ZnBi2O4 (C2/m); DFT (PBEsol); minimum optical phonon frequency ω_min at the Γ point (imaginary modes negative) -117.1 cm⁻¹; ⟨ε∞⟩ 6.527; long-wavelength index of refraction (isotropic average) 2.555
Lu3AlO6 (R3, no. 146), pressurized to 9 GPa; DFT (PBEsol); volume 11 Å³ per atom
Pb2CdBeS4 (P3m1, no. 156); DFT (PBEsol); minimum optical phonon frequency ω_min at the Γ point (imaginary modes negative) -30.89 cm⁻¹
Sr2Ti2Sb2OF2 (I4/mmm, no. 139), biaxial ε∥ = +1.5%, (001) plane; DFT (r2SCAN) (remark: without LO-TO splitting); highest-frequency Γ mode without LO–TO splitting 411 cm⁻¹
Ca2ScMoO6 (C2/m, no. 12); DFT (r2SCAN) (remark: doubtful); R(589 nm) 13.28 %; refractive index at a wavelength of 589 nm 2.147; Im(ñ) at 589 nm 0.007; refractive index at a wavelength of 193 nm 2.370; Im(ñ) at 193 nm 0.573
PtNi3 (I4/mmm, no. 139), NSP calculation; DFT (r2SCAN); average DOS within approximately ±0.4 eV of the Fermi level 1.953 states/eV per atom; ΔE relative to the ferromagnetic (FM) start 119.8 meV per Ni atom
Cr4Mo3 (C2/m, no. 12), biaxial ε∥ = +2.25%, (001) plane; DFT (r2SCAN); volume 14 Å³ per atom
alpha-niobium(IV) oxide (I4_1/a, no. 88); DFT (r2SCAN); second-order elastic constant C33 393.5 GPa; second-order elastic constant C44 91.99 GPa; Poisson's ratio (Voigt–Reuss–Hill average) 0.330; polycrystalline longitudinal elastic wave velocity vl 7.822 km/s; shear sound speed (polycrystalline) 3.943 km/s; θD^el 578.9 K; vs expt.: C33 = 388 GPa (low-temperature phase (distorted rutile), at low temperature), C44 = 94 GPa (low-temperature phase (distorted rutile), at low temperature), Poisson's ratio = 0.318 (tetragonal, 298 K, Hill average from single-crystal constants, ultrasonic pulse), longitudinal speed of sound = 7.832 km/s (tetragonal, 296 K, Hill average from single-crystal constants, ultrasonic pulse), transverse speed of sound = 4.069 km/s (tetragonal, 298 K, Hill average from single-crystal constants, ultrasonic pulse), Debye temperature = 596 K (low-temperature phase (distorted rutile), from elastic constants)
ScHfAs (P4/nmm), on the lattice of ScHfSb; hybrid DFT (HSE06); average DOS within approximately ±0.2 eV of the Fermi level 0.576 states/eV per atom
Sc5MnPd4 (P4/mmm), spins ferromagnetic; DFT-LDA; net spin moment 0.1 μ_B/atom
Ba5Ga5Sn (P-6m2, no. 187), biaxial ε∥ = -1.2%, (0001) plane; DFT (r2SCAN); computed electronic band gap 0.0 eV
BaSrAgBi (F-43m, no. 216), biaxial ε∥ = -2%, (111) plane; DFT-LDA; computed electronic band gap 0.0 eV
Nb2Co3 (I4/mmm); PET-OMat-S (machine-learned potential); ΔEf -0.1 eV per atom
L12 CrPt3, biaxial ε∥ = -3%, (110) plane; DFT (PBEsol); D_calc 18.89 g/cm^3; nearest-neighbor distance averaged over all atoms 2.648 Å; shortest Pt–X distance (X in the first shell) 2.648 Å; first-shell Pt bond distance (max.) 2.826 Å; out-of-plane strain ε⊥ for the (110) orientation 3.527 %
monoclinic CaGe2O5, pressurized to 8 GPa; MVS; electron effective mass 0.37 m0
A15 Cr3Ge, biaxial ε∥ = -4.5%, (111) plane; MS-B86bl (remark: doubtful: the average over energy may be far from the value at the Fermi level itself, and can even change the other way); average DOS within approximately ±0.2 eV of the Fermi level 0.692 states/eV per atom
NbZrGe2O8 (P-42m, no. 111); DFT-LDA; computed electronic band gap 0.0 eV
V4Mo3Ru (P4/mmm); PET-OMat-S (machine-learned potential); volume 14 Å³ per atom
rhombohedral BiFeO3 (R3c), +1.8% shear strain between [0001] and [11-20]; PBEsol+DMFT; computed electronic band gap 3.0 eV
RhCo2 (Fd-3m); RPA@PBEsol (remark: doubtful: it includes the strain energy of another functional's geometry); ΔEf 0.0 eV per atom
LaNi4Ag (F-43m, no. 216); hybrid DFT (HSE06); ΔEf -0.1 eV per atom
r-BN (R3m), at 4.5 GPa; DFT (r2SCAN); electron effective mass 0.46 m0
HfTiAu2 (C2/m), +3.6% uniaxial strain along [100], other dimensions held; PBEsol+DMFT; largest local d moment surviving at long times in the paramagnet 0.963 μ_B; largest instantaneous d-shell magnetic moment 1.842 μ_B; quasiparticle mass renormalisation 1.872
Pb2SnCdTe4 (R3m, no. 160), R3m site ordering, fraction of unlike pairs = 30%; PET-OMAD-S (machine-learned potential); shear sound speed (polycrystalline) 1.473 km/s; θD^el 156.3 K
NpGa3 (P4/mmm, no. 123), +2.25% axial strain along [110] at fixed cross-section; PBEsol+SOC (remark: not the ground state); average DOS within approximately ±0.4 eV of the Fermi level 1.535 states/eV per atom; max. atomic spin moment ms 3.065 μ_B; maximum absolute site-resolved orbital moment m_orb 3.105 μ_B; vs expt.: unstrained NpGa3 (Pm-3m): ordered moment = 1.56 μB (polycrystal, for Np, 237Np Mössbauer hyperfine field)
Zr4WMn5 (P4/mmm, no. 123); DFT (PBEsol); net spin moment 0.2 μ_B/atom
LiBa4Bi3O12 (Im-3m, no. 229); evGW@r2SCAN; computed electronic band gap 2.5 eV
Mo3Cd (Pm-3n); r2SCAN+rVV10; average DOS within approximately ±0.2 eV of the Fermi level 0.560 states/eV per atom
CsCrTe2 (R3m, no. 160); SCAN; electron effective mass 0.36 m0
MnTiVSe4 (Cm, no. 8), ferromagnetic alignment; DFT (PBEsol); net spin moment 0.5 μ_B/atom
Ge5Si4C (Imm2, no. 44); GFN1-xTB (tight binding); volume 20 Å³ per atom
MgGeN2 (magnesium germanium nitride) (R-3m, no. 166), -0.5% axial strain in the [1-100] direction; WC; energy difference ΔE with respect to the unstrained lattice 0.297 meV per atom; applied uniaxial stress (σ > 0 for tension) -1.996 GPa